First-principles data

SevenNet-l3i5 (machine-learned potential) predicts that tantalum nitride (#194) (-0.5% equibiaxial strain in (11$\bar{2}$0)) has an energy relative to the unstrained cell of 0.936 meV/atom and a mean in-plane stress, positive in tension of -2.799 GPa.
DFT (PBE) predicts that an atomically thin sheet of Ti$_{3}$SSe$_{5}$ has a mean distance to the nearest neighbour of 2.521 Å, a height between the outermost atoms of 3.347 Å, a lattice constant a of 3.472 Å, a lattice constant b of 18.00 Å and a mean distance from the Ti site to its 6 nearest neighbours of 2.564 Å.
DFT (PBE) gives CoAgSn2 (Pmn21) a formation energy of 0.11 eV per atom.
PW91 predicts that KGeAsCl$_{2}$ (#187) has a density of states within about 0.2 eV of the Fermi level of 1.173 states/eV per atom.
PBE+SOC gives delta-tungsten mononitride (#187) (+2.4% equibiaxial strain in (0001)) a density of states within about 0.2 eV of the Fermi level of 0.571 states/eV per atom and a mean Fermi velocity of 6.055 10⁵ m/s.
HSE06@PBE predicts that CSi$_{5}$N$_{8}$ (#82) (-1.5% strain applied along the [001] axis) has a calculated band gap of 3.70 eV.
RPBE predicts that fluorite-type CoSi2 (Fm-3m) (+2% biaxial strain in the (001) plane, other dimensions held) has a density of states within about 0.2 eV of the Fermi level of 0.390 states/eV per atom, a mean Fermi velocity of 6.781 10⁵ m/s, an energy relative to the unstrained cell of 11.21 meV/atom and a mean in-plane stress, positive in tension of 6.474 GPa.
PET-MAD-S 1.6 (machine-learned potential) predicts that TaTiSi$_{2}$ (#65) has a formation energy of -0.37 eV per atom.
PET-OMat-S (machine-learned potential) predicts that Na$_{5}$InSe$_{2}$S$_{2}$ (#4) has a formation energy of -1.02 eV per atom.
r2SCAN meta-GGA predicts that Ag$_{5}$In$_{4}$Sn (#8) (+2% equibiaxial strain in (010)) has a calculated band gap of 0.00 eV.
PET-OMAD-S (machine-learned potential) predicts that ZrTi$_{2}$NbSi$_{8}$ (#6) (-2% strain applied along the [100] axis) has a volume of 14.6 Å³ per atom.
DFT (PBE) gives Ag2MnGeS4 (I-42m) (remark: not the ground state) a net magnetic moment of 0.62 μB per atom.
HSEsol gives GeSiO$_{4}$ (#4) a calculated smallest direct gap of 6.013 eV.
r2SCAN meta-GGA gives CaPd$_{2}$P$_{2}$ (#139) (+3% equibiaxial strain in (001)) (remark: without LO-TO splitting) a highest zone-center phonon frequency of 441 cm⁻¹.
SCAN predicts that LaYAl$_{2}$O$_{6}$ (#164) has a hole mass (harmonic mean over directions) of 1.754 m_e.
PET-OMat-S (machine-learned potential) gives PtCo2Si6 (P-3m1) a formation energy of -0.45 eV per atom.
DFT (PBEsol) gives PbGe (#186) (+1.5% equibiaxial strain in (11$\bar{2}$0)) a volume of 32.1 Å³ per atom.
GFN1-xTB (tight binding) predicts that NbWMo$_{2}$Se$_{8}$ (#187) (under uniaxial strain of +1.5% in the [1$\bar{1}$00] direction, other dimensions fixed) (remark: doubtful: it relaxed to a cell whose proportions differ from the given one's by over 8%) has a density of states within about 0.4 eV of the Fermi level of 0.334 states/eV per atom, an energy relative to the unstrained cell of 1.799 meV/atom and a uniaxial stress, positive in tension of 1.891 GPa.
DFT-LDA gives Pb5Ge2Si5 (P3m1) (on the lattice of Sn5Ge2Si5) a density of states within about 0.4 eV of the Fermi level of 0.377 states/eV per atom.
vdW-DF2 predicts that WRuO$_{4}$ (#187) has a net magnetic moment of 0.06 μB per atom.
DFT-LDA gives an atomically thin sheet of Zr$_{2}$SSe$_{3}$ a formation energy of -1.23 eV per atom.
DFT (PBE) gives WTi$_{2}$VO$_{8}$ (#21) (+3.6% strain applied along the [010] axis) a net magnetic moment of 0.22 μB per atom.
DFT-LDA gives Zn4HgTe5 (Imm2) an elastic Debye temperature of 208.5 K.
DFT (PBEsol) gives LaIr3 (R-3m) a lattice constant a of 5.345 Å, a lattice constant c of 26.38 Å, a density of 16.39 g/cm³, a mean distance to the nearest neighbour of 2.735 Å, a shortest distance from Ir to its first shell of neighbours of 2.599 Å and a longest distance from Ir to its first shell of neighbours of 2.742 Å. As measured, LaIr3 (R-3m) has a = 5.32, c = 26.34 Å (rhombohedral PuNi3 type, hexagonal setting, diffraction).